Calculated properties

Within DFT (PBE), a Ta₂NbP₃(010) slab [Amm2, orthorhombic] (9.9 Å slab) (remark: doubtful: the cells may differ in a second way, such as a distortion that only some of them made, so their differences needn't come from the stated change) is found to have a density of states within about 0.2 eV of the Fermi energy of 0.507 states/eV per atom.
Within DFT (LDA), RhCo₂Pt₃ [P4/mmm, tetragonal] is found to have a theoretical Eg of 0.00 eV.
Within DFT (PBEsol), a rutile-type zirconium oxide(001) slab (8.1 Å slab) is found to have an E_surf of 1.95 J/m^2. Experiment gives ZrO2 (monoclinic, P21/c) a mean surface energy of 3.4 J/m² (surface enthalpy, anhydrous surface, averaged over facets, calorimetry on nanoparticles).
The (11-20) surface of PbSnSe2 [R-3m] (4.3 Å film) was studied in DFT (PBE), where its theoretical direct gap Eg,dir equals 1.362 eV.
Within DFT (PBEsol), a MnFeNi(110) slab [I4mm, tetragonal] (8.6 Å slab) (remark: doubtful) is found to have a net spin moment of 1.61 μ_B/atom.
L10 FePd [P4/mmm] was studied in DFT (PBE), where its net spin moment equals 1.64 μ_B/atom. As measured, Fe0.5Pd0.5 (alloy, Fm-3m) has a saturation moment per atom of 1.604 μB.
GaAl2AsSb2 [Imm2] was studied in r²SCAN+D3(BJ), where its hole eff. mass (directional harmonic avg.) equals 0.167 m0.
A (001)-oriented surface of NiSi (nickel monosilicide) [Pmmn, orthorhombic] (14.0 Å slab) was studied in DFT (PBE), where its workfunction equals 4.62 eV. Experimentally, NiSi (Pnma) has a work function of 4.82 eV.
Within DFT (PBEsol), Li2Ga [Cmcm] is found to have a unit cell dimension a of 4.469 Å, a lattice constant b of 9.351 Å, a c lattice constant of 4.296 Å, a density ρ of 3.093 g/cc, a mean nearest-neighbour distance of 2.627 Å and a shortest interatomic distance of 2.592 Å. Measurements on it find a = 4.562, b = 9.542, c = 4.364 Å (X-ray diffraction, on the paper's own axes).
an InGaNSb(11-20) slab [P3m1, trigonal] (3.9 Å slab) was studied in MACE-MPA-0 (machine-learned potential), where its E_surf equals 0.25 J/m^2.
La substituting for Mg in MgZn2Te3 [P3m1] (1 in 4) was studied in hybrid DFT (HSE06), where its theoretical widest DOS gap near the Fermi level EF equals 1.803 eV and its theoretical ε(lowest unoccupied) − ε(highest occupied) equals 0.000 eV.
A free-standing 2D crystal of BiSbI₆ [P312, trigonal] (2L) was studied in PBE+D3(BJ), where its ionisation energy equals 6.10 eV.
Within r²SCAN+D3(BJ), Cl incorporated on the S sublattice (site 2 of 3) in ordered Zr₀.₅Ti₀.₅S₁.₅Se₀.₅ [P3m1, trigonal] (1 out of 12) is found to have a density of states within about 0.4 eV of the Fermi energy of 0.402 states/eV per atom.
V substituting for Os in Li2PtOsO6 [R-3] (1 in 4) was studied in DFT (PBE) (remark: doubtful), where its ΔE_sub equals -4.24 eV.
The (001) surface of BiS2 [C2/m] (4.4 Å film) was studied in DFT (LDA) (remark: doubtful: it includes the strain energy of another functional's geometry), where its E_surf equals 0.33 J/m^2.
KLaTi₂O₆ [I-42m, tetragonal] was studied in AM05 (remark: doubtful), where its hole eff. mass (directional harmonic avg.) equals 1.212 m0.